| formula | symmetry | experimental value | functional | result |
|---|---|---|---|---|
| SrSeO$_{4}$ (strontium selenate) | P2$_{1}$/c | b = 7.34 Å (single crystal, single-crystal X-ray diffraction, on the paper's own axes) | r2SCANh | cell parameter a 6.861 Å; b lattice parameter 7.339 Å; c 8.644 Å; β 127.01 ° |
| lanthanum hafnium oxide pyrochlore | - | a = 10.753 Å (pyrochlore, powder, calcined at 1200 °C, synchrotron XRD) | rVV10 | cell parameter a 10.875 Å |
| Mo5Ge3 | P63/mcm | - | rev-vdW-DF2 | cell parameter a 7.421 Å; c 5.120 Å |
| B2 ScPt | - | a = 3.27 Å (CsCl type) | r²SCAN | cell parameter a 3.286 Å |
| Ba$_{3}$P$_{3}$O$_{10}$Cl | Pca2$_{1}$ | a = 14.277, b = 5.597, c = 14.159 Å (293 K, diffraction, on the paper's own axes) | vdW-DF3-opt2 | cell parameter a 14.189 Å; b lattice parameter 5.571 Å; c 14.167 Å |
| C54 titanium disilicide | - | a = 4.8, b = 8.268, c = 8.552 Å (diffraction, on the paper's own axes) | optB86b-vdW | cell parameter a 4.799 Å; b lattice parameter 8.247 Å; c 8.545 Å |
| tetragonal spinel zinc manganese oxide | - | a = 8.092 Å (tetragonally distorted spinel) | r2SCAN+U | cell parameter a 5.721 Å; c 9.265 Å |
| Pb$_{3}$BiV$_{3}$O$_{12}$ | Cc | - | PBE+U | cell parameter a 10.994 Å; b lattice parameter 15.556 Å; c 9.507 Å; β 125.33 ° |
| VCl3 | R-3 | a = 6.045, c = 17.45 Å (X-ray diffraction) | GGA-PBE | cell parameter a 6.247 Å; c 20.114 Å |
| tetragonal barium acetylide | - | a = 4.4, c = 7.06 Å (C11 type) | vdW-DF2 | cell parameter a 4.458 Å; c 7.308 Å |
| VMoO5 | P4/n | a = 6.608, c = 4.265 Å | r2SCAN0 | cell parameter a 6.567 Å; c 4.326 Å |
| Hf$_{2}$Au | I4/mmm | a = 3.231, c = 11.606 Å (C11b) | r²SCAN | cell parameter a 3.228 Å; c 11.683 Å |